Task: estimate the r2SCAN result for Hf2N2S (Immm).
Answer: V/N 16 Å³/atom

Task: estimate the r2SCAN result for ordered Sc0.5Al0.5N (P4/mmm).
Answer: V/N 10 Å³/atom

Task: estimate the r2SCAN result for AlBAs2 (R3m) (uniaxial strain ε = -2% along [1-100]).
Answer: V/N 18 Å³/atom

Q: What does vdW-DF2 give for Sr4GeSe5 (I4)?
A: The V/N is 32 Å³/atom.

Task: estimate the GAM result for SnPbGe3Si3 (Pm) ((001) in-plane biaxial strain of +1.6%).
Answer: V/N 27 Å³/atom

Task: estimate the PET-OMat-S (machine-learned potential) result for Cu (uniaxial strain ε = +2% along [110]).
Answer: V/N 12 Å³/atom
As measured, unstrained Cu (Fm-3m) has a volume of 11.81 Å³/atom (diffraction).

Task: estimate the HSE03 result for Sc2CuAuC (P4/mmm) (P = 4 GPa).
Answer: V/N 15 Å³/atom

Q: What does SevenNet-0 (machine-learned potential) give for Sc3Se2S (Immm) (uniaxial strain ε = -1% along [001])?
A: The V/N is 20 Å³/atom.

Q: What does MS1 give for In2AlBi3 (Cm)?
A: The V/N is 28 Å³/atom.

Q: What does MACE-MPA-0 (machine-learned potential) give for Sr8Pt2PdAu (P-1)?
A: The V/N is 41 Å³/atom.

Q: What does PET-OMAD-S (machine-learned potential) give for ordered Ta0.5Nb0.5Co2Al3 (I4/mmm) ((100) in-plane biaxial strain of +1%)?
A: The V/N is 13 Å³/atom.

Q: What does SevenNet-l3i5 (machine-learned potential) give for MgLa2ZrO6 (R3)?
A: The V/N is 14 Å³/atom.

Task: estimate the HSE06 result for NbRh3 (Pm-3m) (+3% biaxial strain in the (110) plane).
Answer: V/N 15 Å³/atom
As measured, unstrained NbRh3 (Pm-3m) has a volume of 14.43 Å³/atom (diffraction).

Q: What does PET-OMAD-S (machine-learned potential) give for SnGe2STe2 (P3m1) (at 4 GPa)?
A: The V/N is 23 Å³/atom.

Task: estimate the PBEsol result for Ta6WPt (I4/mmm).
Answer: V/N 17 Å³/atom

Task: estimate the PBEsol result for TaAu3 (Pmmn).
Answer: V/N 17 Å³/atom